First-principles data

## B20 manganese monogermanide
DFT (PBEsol) results
D(E) averaged from about 0.4 eV below to about 0.4 eV above E$_F$: 0.694 states/eV per atom
spin polarisation of the electronic states near the Fermi level: -3.49 %
maximum local spin moment: 1.974 μ_B
experimental value: ordered moment = 1.83 μB (B20 cubic, for Mn, 10 K, neutron powder diffraction)

## Sc5Te8 (C2/m), P substituting for Te (site 2 of 3), 1 in 16
WC results
D(E) averaged from about 0.4 eV below to about 0.4 eV above E$_F$: 0.382 states/eV per atom

## monoclinic Au3 Ca2 Y1 (C2/m), Hf substitutional on Y, 1 in 4
mBEEF results
D(E) averaged from about 0.4 eV below to about 0.4 eV above E$_F$: 0.551 states/eV per atom

## triclinic P1 Pd8 Si2 (P-1)
hybrid DFT (HSE06) results
D(E) averaged from about 0.4 eV below to about 0.4 eV above E$_F$: 0.248 states/eV per atom

## monoclinic Al1 Ge2 V8 (C2/m)
HISS results
D(E) averaged from about 0.4 eV below to about 0.4 eV above E$_F$: 0.416 states/eV per atom

## TaW3S5Se3 (P3m1), Sb substituting for W (site 1 of 3), 1 in 9
rVV10 results
D(E) averaged from about 0.4 eV below to about 0.4 eV above E$_F$: 0.292 states/eV per atom

## corundum-type vanadium trioxide (R-3c), Sb substitutional on vanadium, 1 in 16
DFT (PBEsol) results
D(E) averaged from about 0.4 eV below to about 0.4 eV above E$_F$: 0.597 states/eV per atom
spin polarisation of the electronic states near the Fermi level: 31.36 %
total magnetization of the cell: 17.17 μ_B
maximum local spin moment: 1.134 μ_B

## tetragonal Al2 Cr1 Cu1 (P4/mmm), neutral Cr vacancy, 32-atom cell
optB88-vdW results
D(E) averaged from about 0.4 eV below to about 0.4 eV above E$_F$: 0.545 states/eV per atom
spin polarisation of the electronic states near the Fermi level: -4.39 %
total magnetization of the cell: 9.573 μ_B
maximum local spin moment: 1.871 μ_B

## tetragonal Fe1 Hf1 Ni1 Si2 (I-4m2), Zn substitutional on Si, 1 in 10
hybrid DFT (HSE06) results
D(E) averaged from about 0.4 eV below to about 0.4 eV above E$_F$: 0.286 states/eV per atom

## TaVMo6 (P4/mmm), Nb substituting for Ta, 1 in 4
DFT (PBEsol) results
D(E) averaged from about 0.4 eV below to about 0.4 eV above E$_F$: 0.535 states/eV per atom

## rhombohedral hafnium indium carbide (R3m)
mBEEF results
D(E) averaged from about 0.4 eV below to about 0.4 eV above E$_F$: 0.291 states/eV per atom

## tetragonal C2 Ta1 Ti1 (I4$_1$/amd), O substitutional on C, 1 in 16
DFT (r2SCAN) results
D(E) averaged from about 0.4 eV below to about 0.4 eV above E$_F$: 0.263 states/eV per atom

## Mg4La2RhAg (Amm2), neutral La vacancy (17-fold site), 32-atom cell
DFT (r2SCAN) results
D(E) averaged from about 0.4 eV below to about 0.4 eV above E$_F$: 0.607 states/eV per atom

## tetragonal Al1 Cu5 P1 (P4/mmm), Se substitutional on P, 1 in 4
DFT (r2SCAN) results
D(E) averaged from about 0.4 eV below to about 0.4 eV above E$_F$: 0.310 states/eV per atom

## monoclinic Ir2 Ni8 Zn1 (C2/m)
r2SCAN+rVV10 results
D(E) averaged from about 0.4 eV below to about 0.4 eV above E$_F$: 1.437 states/eV per atom

## rocksalt aluminum arsenide (Fm-3m)
DFT-LDA results
D(E) averaged from about 0.4 eV below to about 0.4 eV above E$_F$: 0.378 states/eV per atom